Calculated properties

Within r²SCAN+rVV10, the (301) surface of CsGe2Cl5 (Pmn21) is found to have a surface energy σ of 0.17 J/m².

LiAuGa$_{2}$Te$_{4}$ (I-4, no. 82) was studied in Boltzmann equation in r²SCAN+rVV10, where its wave-like tunneling fraction of the lattice thermal conductivity at 300 K from the Boltzmann transport equation with r2SCAN equals 12.71 %, its ratio of κ$_{L}$ in the most conductive direction to that in the least conductive at 300 K (Boltzmann transport, r²SCAN) equals 1.27, its minimum principal component of κ$_{ph}$(300 K) from the BTE at the r²SCAN level equals 0.57 W/m·K, its mean ratio of phonon line width to phonon frequency at 300 K (DFT-BTE, r2SCAN) equals 4.61 % and its r2SCAN BTE lattice thermal conductivity at 300 K, averaged over x, y and z equals 0.67 W/m·K.

Within r2SCAN, PtAl$_{4}$ (C2/m, no. 12) is found to have a bulk elastic modulus of 118 GPa.

Nd$_{3}$ON$_{2}$ (P-3m1, no. 164) was studied in r2SCAN, where its mass density equals 7.90 g cm⁻³, its decomposition energy ΔE$_{d}$ (compound minus competing phases) equals -6 meV/atom and its N(E$_{F}$) equals 0.16 per eV per atom.

a (102)-oriented BiScS$_{3}$ surface (Pnma, no. 62) was studied in r2SCAN, where its surface energy σ equals 0.56 J/m².

Within r²SCAN, harmonic, CaMg (Pm-3m) is found to have a r2SCAN-calculated lowest optical vibrational frequency at Γ (minus sign for imaginary modes) of 209 1/cm, a r2SCAN maximum zone-center phonon frequency without the nonanalytic correction of 209 1/cm, a min. cell-doubling phonon freq. (r2SCAN, imaginary as negative) of 53 1/cm, a max. imag. phonon freq. (r2SCAN, listed as negative, 0 if none) of 0 1/cm, a max. phonon freq. (r2SCAN) of 209 1/cm and an average phonon frequency (r2SCAN) of 141 1/cm.

BaSrAgInP2H2 (Pmna) was studied in HSE06, where its ν (strongest IR line, HSE06) equals 839 1/cm, its HSE06 integrated intensity of the strongest infrared band equals 4707 km/mol per formula unit, its ΣI_IR/V (all modes, HSE06) equals 74.34 km/mol per Å³, its HSE06 IR intensity ratio I$_{max}$/ΣI equals 38 % and its maximum phonon frequency ω$_{max}$ at Γ (HSE06, no NAC) equals 936 1/cm.

Au$_{2}$SbAsTe$_{2}$ (Cc, no. 9) (temperature: 600, bands: hse06, carriers: holes, doping: 19) was studied in strained cells' stresses (r²SCAN+rVV10), where its longitudinal elastic stiffness given to AMSET equals 71 GPa.

Within r2SCAN, Be$_{2}$Sn$_{2}$AsP$_{3}$ (C2, no. 5) is found to have a mass density of 4.29 g cm⁻³, a decomposition energy ΔE$_{d}$ (compound minus competing phases) of 6 meV/atom and an E$_{coh}$ per atom of 3.67 eV/atom.

TiGeO4 (I-4m2) was studied in HSE06, where its theoretical minimum direct band gap equals 4.34 eV, its bandgap calculated with spin–orbit coupling (SOC) equals 4.12 eV, its mass density equals 4.69 g cm⁻³ and its decomposition energy ΔE$_{d}$ (compound minus competing phases) equals 51 meV/atom.

Ti$_{2}$NbB$_{6}$ (C2/m, no. 12) was studied in r2SCAN, where its formation enthalpy equals -1.02 eV/atom.

Within r2SCAN, the (21-31) surface of ScTa3O6 (R-3) is found to have a workfunction of 4.03 eV.

Within r²SCAN+rVV10, Cd$_{4}$SiAs$_{4}$ (P2$_{1}$, no. 4) is found to have a magnetic moment of 0.00 μB per atom.

Na$_{2}$MnGeF$_{6}$ (R3, no. 146) was studied in r²SCAN+U, where its bulk elastic modulus equals 51 GPa.

KIn3Cl6 (Pmc21) (start: r²SCAN) was studied in G₀W₀@r²SCAN, where its quasiparticle renormalization factor Z at E$_{F}$ from G₀W₀ on top of r²SCAN equals 0.60, its G0W0/r2SCAN relative band narrowing at E$_{F}$ equals -9 % and its occupied band width W$_{occ}$ (G0W0 starting from r²SCAN) equals 1.93 eV.

Within r²SCAN+U, of the electrons alone, at long wavelengths, LiCu3Ti2O6 (C2/m) is found to have a birefringence magnitude of 0.100 and a n of 2.503.

Within GW (G₀W₀@r²SCAN), BOF (Pbca, no. 61) is found to have a theoretical band gap of 13.41 eV.

Within r2SCAN, the (101) surface of AuZn2 (Pnma) is found to have a surface energy σ of 0.82 J/m².

Within r²SCAN+rVV10, PrCuO2 (R-3m) is found to have a formation enthalpy of -2.41 eV/atom.

SrTeO3 (Pbcn) was studied in r²SCANh, where its theoretical minimum direct band gap equals 4.43 eV, its mass density equals 4.56 g cm⁻³ and its decomposition energy ΔE$_{d}$ (compound minus competing phases) equals 25 meV/atom. Experiment gives SrTeO3 (phase not stated) a density of 4.82 g/cm³.

Within r2SCAN, In$_{4}$Se$_{5}$ (P-3m1, no. 164) is found to have a formation enthalpy of -0.63 eV/atom.

Within r2SCAN, a (210)-oriented Ti$_{4}$Ge$_{3}$SiO$_{16}$ surface (P-42m, no. 111) is found to have a surface energy σ of 1.06 J/m².

Within r2SCAN, ZrNb$_{9}$ (P4/m, no. 83) is found to have an atomic volume of 18.5 A^3/atom.

Within r2SCAN, YB$_{4}$ (P4/mbm, no. 127) is found to have a minimum plasma energy over polarizations of 2.88 eV, an intermediate-to-maximum principal plasma frequency ratio of 0.69, a solar absorptance of a flat surface of 50 %, a light transmittance τ$_{v}$ of a layer of thickness 10 nm under daylight illumination of 51 %, a localized surface plasmon resonance quality factor −ε$_{1}$/ε$_{2}$ at 350 nm of 0.00 and a reflectance at 350 nm of 30 %.

Within r2SCAN, Mn$_{4}$FeGe$_{3}$ (P-31m, no. 162) is found to have a mass density of 7.39 g cm⁻³, a decomposition energy ΔE$_{d}$ (compound minus competing phases) of -6 meV/atom, an E$_{coh}$ per atom of 3.83 eV/atom and a N(E$_{F}$) of 0.38 per eV per atom.

Within r2SCAN, LaTaO4 (C2/c) (window: 50 200) is found to have a position of the strongest infrared absorption line in the range 50 to 200 cm⁻¹ of 128 1/cm, an integrated intensity of the strongest infrared band in the 50–200 cm⁻¹ region of 717 km/mol per formula unit, a ΣI_IR/V (50–200 cm⁻¹) of 14.11 km/mol per Å³, an intensity of the strongest IR band in the 50–200 cm⁻¹ region relative to the total IR intensity at all frequencies of 11 % and a highest zone-centre vibrational wavenumber excluding the longitudinal-optical (LO) shift of 803 1/cm. When LaTaO4 (P21/c) is measured, the highest zone-centre phonon is 832 cm⁻¹ (polycrystal, 97.5% dense, infrared reflectivity fit).

CsGaTe2 (C2/c) was studied in HSE06, where its theoretical band gap equals 2.28 eV.

Within r2SCAN, CaTi$_{2}$SnO$_{6}$ (P2$_{1}$/m, no. 11) is found to have a magnetic moment of 0.00 μB per atom.

Within HSE06, ZnGa$_{4}$P$_{4}$S (R3m, no. 160) (temperature: 300) is found to have a HSE06 lattice thermal conductivity κ$_{lat}$ in the c direction at 300 K from the phonon Boltzmann equation of 31.89 W/m·K.

Ag$_{2}$Au$_{2}$SiSe$_{4}$ (C2, no. 5) was studied in HSE06, where its theoretical band gap equals 0.91 eV.

Within r²SCAN+U, Mg3NiO4 (Pm-3m) (temperature: 300) is found to have a r2SCAN+U BTE 4ph share of heat-carrying phonon scattering at T = 300 K of 6.0 % and a r2SCAN+U BTE phonon MFP at 50% thermal conductivity accumulation at 300 K of 204.6 nm.

BePtS$_{2}$ (P4$_{2}$/mmc, no. 131) (carriers: both) was studied in a model fitted to full electron-phonon transport (PBEsol, on bands fitted to HSE06's, with spin-orbit coupling), where its highest direction-averaged electron power factor (PF), modelled by a fit to full matrix elements equals 52 μW/(cm K²) and its peak directionally averaged thermoelectric power factor for holes, predicted by a model fit to full matrix elements equals 29 μW/(cm K²).